{"formula": "AgAlO₂", "sg": "I-42d", "experimental value": "AgAlO2 (P63/mmc): volume = 11.09 Å³/atom (diffraction)", "xc": "HSE06", "atomic volume [A^3/atom]": 12.7}
{"formula": "trigonal BiF₃", "experimental value": "BiF3 (Fm-3m): volume = 12.10 Å³/atom (295 K, diffraction)", "xc": "r²SCAN+SOC", "atomic volume [A^3/atom]": 12.9}
{"formula": "Sc₂ZrCoCu₂Al₃", "sg": "Amm2", "xc": "GGA-PBEsol", "atomic volume [A^3/atom]": 16.0}
{"formula": "Ba₂TiSnO₆", "sg": "Fm-3m", "xc": "GGA-PBEsol", "atomic volume [A^3/atom]": 13.3}
{"formula": "Y₆Ag₄AlGa", "sg": "I4/mmm", "xc": "GGA-PBEsol", "atomic volume [A^3/atom]": 22.8}
{"formula": "Rh4InSn6", "sg": "I-42m", "xc": "PET-MAD-S 1.6 (machine-learned potential)", "atomic volume [A^3/atom]": 21.1}
{"formula": "Cd₄ZnS₅", "sg": "I-4", "xc": "HSE06", "atomic volume [A^3/atom]": 24.3}
{"formula": "MoSTe", "sg": "Pmmn", "xc": "HSE06+D3", "atomic volume [A^3/atom]": 21.5}
{"formula": "In₃Al₂N₄As", "sg": "Cm", "xc": "r²SCAN", "atomic volume [A^3/atom]": 15.7}
{"formula": "K2Pd2CoS4", "sg": "Fmmm", "xc": "r²SCAN", "atomic volume [A^3/atom]": 22.9}
{"formula": "Ge₇Sb", "sg": "R3m", "xc": "r²SCAN+SOC", "atomic volume [A^3/atom]": 20.6}
{"formula": "RbAu₂PSe₄", "sg": "I222", "xc": "r²SCAN", "atomic volume [A^3/atom]": 29.7}